CdZnSeTe (space group I212121), at 6 GPa
functional: HSE
theoretical smallest direct gap: 1.825 eV

Sb2 Se2 Te1 (space group R3m, rhombohedral), +1% [0001] uniaxial strain
functional: HSE06+D3(BJ)
theoretical smallest direct gap: 0.486 eV

ordered Zn1.5Cd0.5OS (space group C2, monoclinic)
functional: HSE03
theoretical smallest direct gap: 1.917 eV

As2 Be1 Si1 (space group I-42d, tetragonal), lattice parameters set to BeSiP2 values
functional: HSE
theoretical smallest direct gap: 1.342 eV

Bi3 Cs3 S1 Se3 Te2 (space group Cm, monoclinic)
functional: HSE
theoretical smallest direct gap: 1.650 eV

Mg2HfO4 (space group C2/m)
functional: RS-DDH
theoretical smallest direct gap: 6.647 eV

ordered Hf0.25Zr0.5Ti0.25O2 (space group Pm, monoclinic)
functional: GW (G0W0 from PBE)
theoretical smallest direct gap: 5.855 eV

ordered Cd0.5Zn0.5GeAs2 (space group I-4, tetragonal)
functional: LDA
remark: doubtful: the gap is so narrow that the bands may be crossed or inverted
theoretical smallest direct gap: 0.025 eV

ordered Ba0.5Sr0.5In2S2Se2 (space group C222, orthorhombic), pressure: 4 GPa
functional: r²SCAN
theoretical smallest direct gap: 2.622 eV

B1 Mg3 N3 (space group P63/mmc, hexagonal), -1.5% [1-100] uniaxial strain
functional: GGA-PBEsol
theoretical smallest direct gap: 1.279 eV

Al2 Mg1 S4 (space group R-3m, rhombohedral)
functional: GW (G0W0 from r2SCAN)
theoretical smallest direct gap: 4.027 eV
experimental value: Al2 Mg1 S4 (Pnma): band gap 4.14 eV (single crystal, 300 K, optical energy gap)

La4 Na2 O1 S11 Ta2 (space group P1, triclinic), pressure: 3 GPa
functional: HSE
theoretical smallest direct gap: 2.338 eV

ordered K0.5Li0.5O (space group P63/mmc, hexagonal)
functional: GGA-PBEsol
theoretical smallest direct gap: 1.628 eV

ordered Cd0.2Zn0.8Te (space group P3m1, trigonal), biaxially strained by +2% in the (0001) plane, cell otherwise fixed
functional: GGA-PBEsol
theoretical smallest direct gap: 0.801 eV

Mg2 N2 Zn1 (space group I4/mmm, tetragonal), -3.6% (100) biaxial strain
functional: r2SCAN0
theoretical smallest direct gap: 2.046 eV

As1 B1 Si2 (space group I-42d, tetragonal)
functional: HSE
theoretical smallest direct gap: 0.630 eV
hole mass (harmonic mean over directions): 0.254 m_e